DFT results

formula & symmetry & system & functional & remark & result & expt. \\
\hline
Ag4SrSb2 & No. 166 & - & OFR2 & - & formation energy -0.33 eV/atom & - \\
Al3TaTi2 & No. 10 & - & HSE12s+SOC & - & calculated band gap 0.00 eV & - \\
CsFr3Br4I4 & No. 38 & - & DFT-PBEsol & - & volume 48.1 Å³/atom & - \\
InAg2BS4 & No. 82 & - & mBJ & - & calculated band gap 2.04 eV & - \\
CaAg2Cl4 & No. 12 & - & DFT-PBEsol & - & volume 25.0 Å³/atom & - \\
SnZn2SiO6 & No. 146 & +3.6% isotropic strain within the (11-20) plane & DFT-PBEsol & - & energy relative to the unstrained cell 26.05 meV/atom; mean in-plane stress, positive in tension 11.15 GPa & - \\
ZnGaScO4 & No. 160 & +1.5% biaxial (0001) strain at constant perpendicular cell length & HISS & - & calculated smallest direct gap 5.044 eV & - \\
BiFeTiNaO6 & No. 146 & - & DFT-r2SCAN & doubtful: two programs disagree under PBEsol & mean distance from Fe to its 6 nearest neighbours 1.937 Å & - \\
2H-CuAlO2 & P63/mmc & -2% biaxial strain in the (11-20) plane & DFT-PBEsol & without LO-TO splitting & highest zone-center phonon 867 cm-1 & unstrained CuAlO2 (rhombohedral delafossite, R-3m): highest zone-centre phonon 767.2 cm⁻¹ (Raman spectroscopy) \\
RhPtFeGe & No. 216 & - & PBEsol+DMFT & - & calculated band gap 0.00 eV & - \\
WHfNa2O6 & No. 148 & - & HISS+SOC & - & calculated band gap 4.57 eV & - \\
Al5AsSb4 & No. 160 & - & HSEsol & - & volume 27.5 Å³/atom & - \\